Simulation summary

| formula | space group | case | functional | remark | result | measured |
|---|---|---|---|---|---|---|
| MnGeTe3 | R-3 | two-dimensional structure, 2 layers | rVV10 | doubtful: this method may have relaxed the cell to another structure than the given one | N(E) within ~0.2 eV of EF 0.327 states/eV per atom; DOS spin polarization near EF 57.74 %; maximum site-projected spin moment 3.259 μ_B | - |
| Mg7CuO8 | P4/mmm | neutral V_O (site 1 of 4), 64-atom cell | HSE06 hybrid DFT | - | N(E) within ~0.4 eV of EF 0.050 states/eV per atom | - |
| Ba2Pt5Si | I4mm | As_Si, 1 in 4 | r2SCAN meta-GGA | - | a-axis length 5.862 angstrom; c-axis length 10.66 angstrom; mean dopant-site bond length (CN = 5) 2.439 angstrom; change in average atomic volume 0.572 % | - |
| BaSrAg8Zn2 | P-6m2 | - | GGA-PBEsol | - | volume per atom 20.8 Å³/atom | - |
| LaYAg2 | Fm-3m | Pt substituting for Ag, 1 in 16 | GGA-PBEsol | - | substitution energy E_sub -1.76 eV | - |
| TiIrAu | C2/m | - | GGA-PBEsol | without LO-TO splitting | highest Γ-point phonon frequency 296 cm^-1 | - |
| AuGa2 | Fm-3m | (111) slab, 3.5 Å film | DFT-LDA | doubtful | electron work function 4.48 eV | - |
| Zr2TaNbTe8 | P-3m1 | - | rVV10 | - | N(E) within ~0.4 eV of EF 0.537 states/eV per atom | - |
| SrScAgSSe2 | Cmcm | (110) surface, 7.7 Å film | HISS | - | ionization potential 5.62 eV | - |
| ZrIn2Al | I4/mmm | Zn_Al, 1 in 9 | r2SCAN meta-GGA | - | substitution energy E_sub 0.35 eV | - |
| Pt7Cu | Fm-3m | Rh_Pt (next to 12 Pt), 1 in 28 | HSEsol | - | N(E) within ~0.4 eV of EF 0.830 states/eV per atom | - |
| Ca4Ru2CoIrSn8 | Cm | - | GGA-PBEsol | - | heat of formation -0.48 eV/atom | - |
| Sc9ZrIn2 | P4/mmm | Hf_Sc (site 1 of 4), 1 in 18 | r2SCAN+SOC | - | substitution energy E_sub -0.01 eV | - |
| Mg3Au4Zn | P4/mmm | (110) slab, 11.5 Å film | HSE06 hybrid DFT | doubtful: it includes the strain energy of another functional's geometry | surface energy γ 0.89 J/m^2 | - |
| BaP3 | P21/c | - | r2SCAN meta-GGA | - | a-axis length 6.543 angstrom; lattice parameter b 7.825 angstrom; c-axis length 8.226 angstrom | a = 6.486, b = 7.71, c = 8.172 Å (on the paper's own axes) |
| Sr3V2O8 | R-3m | Al_V, 25% Al | r2SCAN+D3(BJ)-ATM | doubtful: the cell's symmetry or starting geometry may have kept it from a lower structure | maximum site-projected spin moment 0.458 μ_B | - |